DFT results

Ti2C (P-31m) / PET-OMat-S (machine-learned potential) / ΔE_f: -0.63 eV per atom
TlGaSSe (C2/m), +3% uniaxial strain along [100], other dimensions held / optB86b-vdW / computed minimum direct energy gap: 0.702 eV
YSc2InN4 (I-4m2), -1.6% biaxial strain in the (001) plane / DFT-r2SCAN / strain energy per atom: 8.223 meV/atom / mean in-plane normal stress in the tension-positive convention: -6.491 GPa
Sc2ZrPdCu2Al3 (Amm2) / AM05 / mean atomic volume: 16.7 Å^3/atom
Sc2HfGa (P4/mmm) / SG4 / D(E) averaged from about 0.2 eV below to about 0.2 eV above E_F: 0.922 states/eV per atom / mean carrier speed at the Fermi energy: 2.802 10⁵ m/s / ħω_p (directional average): 3.759 eV / ω_p (basal plane): 4.121 eV / unscreened plasma frequency along c: 2.901 eV / bulk resistivity × MFP, directional mean: 12.81 10⁻¹⁶ Ω m²
MgRh2Al (P4/mmm) / DFT (LDA) / mean atomic volume: 13.5 Å^3/atom
TiRuCoGa (F-43m), at 4 GPa / DFT-r2SCAN / unit cell dimension a: 5.887 Å / theoretical density: 9.039 g/cm3 / average distance from each atom to its closest neighbor: 2.549 Å / minimum distance from Ga to its nearest neighbors: 2.549 Å / maximum distance from Ga to its first-shell neighbors: 2.549 Å / change in cell volume: -1.731 %
MoIr7 (Fm-3m) / PBEsol+DMFT / largest screened d-shell local moment in the paramagnetic phase: 0.117 Bohr magnetons / maximum equal-time d-shell moment: 1.773 Bohr magnetons / quasiparticle mass enhancement: 1.023
CuGePAs (R3m) / DFT-PBEsol / elastic modulus C13: 49.98 GPa / elastic modulus C33: 143.7 GPa / elastic modulus C44: 28.35 GPa / ħω_p (directional average): 4.108 eV / ω_p (basal plane): 4.494 eV / unscreened plasma frequency along c: 3.201 eV
TaPt8 (I4/mmm), -1.6% uniaxial strain along [100] / r²SCAN+D3(BJ)-ATM / D(E) averaged from about 0.2 eV below to about 0.2 eV above E_F: 0.826 states/eV per atom / strain energy per atom: 3.337 meV/atom / uniaxial stress (+ tensile, − compressive): -4.451 GPa
LaFeGe3 (I4mm), -1.5% biaxial strain in the (001) plane / DFT-r2SCAN / mean atomic volume: 18.4 Å^3/atom; vs experimental value: unstrained LaFeGe3 (I4mm): volume = 19.01 Å³/atom (295 K, diffraction)
Hf3TiCN2 (I4mm) / DFT-PBEsol / lowest zone-centre optic mode frequency (negative when imaginary): 135.8 cm^-1 / phonon-limited in-plane resistivity ρ_ab at 300 K: 36.23 μΩ·cm / c-axis electron-phonon resistivity at 300 K: 35.99 μΩ·cm / total EPC strength λ: 0.645 / electron mean free path λ (300 K): 3.330 nm
CaTlO6Br (P312) / DFT (LDA) / lowest zone-centre optic mode frequency (negative when imaginary): 14.08 cm^-1
SnSi2Ge4C (Pm) / SOGGA11 / mean atomic volume: 20.0 Å^3/atom
LaSn2 (P-3m1) / DFT (LDA) / ΔE_f: -0.59 eV per atom
cubic perovskite barium stannate / SG4 / mean atomic volume: 14.0 Å^3/atom; vs experimental value: volume = 13.87 Å³/atom (diffraction)
SrMgPdGe2 (I-4m2) / PET-OMat-S (machine-learned potential) / lowest zone-centre optic mode frequency (negative when imaginary): 85.59 cm^-1
TiCr5 (C2/m) / HISS / computed E_g: 0.00 eV
NbCoSi2 (P4/nmm) / PET-OMat-S (machine-learned potential) / ΔE_f: -0.54 eV per atom
MgHgC4N4S4 (I-4) / DFT-r2SCAN / lowest zone-centre optic mode frequency (negative when imaginary): 34.36 cm^-1
ZnCo2In (P4/mmm) / DFT-HSE06 / aggregate shear-wave velocity V_S: 3.123 km/s / Debye temperature from elastic wave velocities: 438.1 K
NaLi2Se8S (Imm2) / MS1 (remark: doubtful: it includes the strain energy of another functional's geometry) / mixing energy relative to NaLi2Se9 and NaLi2S9 in the Imm2 structure: 16.14 meV/atom
YRhInGa4 (P4/mmm) / DFT-PBEsol (remark: without LO-TO splitting) / highest optical phonon frequency at Γ: 233 cm^-1
Ag5InSb (P4/mmm) / r²SCAN+rVV10 / ΔE_f: 0.06 eV per atom
Ta5Au (Cmmm) / DFT-PBEsol / lowest zone-centre optic mode frequency (negative when imaginary): 79.22 cm^-1
Ir2SbAsSe2 (P21), -2.25% uniaxial strain along [001] / PET-OMAD-S (machine-learned potential) / mean atomic volume: 18.4 Å^3/atom
RbNaI2O6 (Pm) / DD-RSH-CAM / computed minimum direct energy gap: 4.524 eV
TiPtNiZn (I-4m2) / RPA@r²SCAN / ΔE_f: -0.65 eV per atom
Mg4SiGe (R-3m) / PET-OMAD-S (machine-learned potential) / elastic modulus C44: 38.64 GPa / Poisson's ratio from the Hill-averaged bulk and shear moduli: 0.196 / v_L (polycrystal): 6.289 km/s / aggregate shear-wave velocity V_S: 3.867 km/s / Debye temperature from elastic wave velocities: 458.8 K
Ta2Cr3Mn (R-3m) / SOGGA / D(E) averaged from about 0.2 eV below to about 0.2 eV above E_F: 1.364 states/eV per atom
CsRbH2Br4 (I422) / PET-OMat-S (machine-learned potential) (remark: without LO-TO splitting) / highest optical phonon frequency at Γ: 903 cm^-1
CuAgB2S2Se2 (C2) / SG4 (remark: doubtful: it includes the strain energy of another functional's geometry) / ΔE_f: -0.17 eV per atom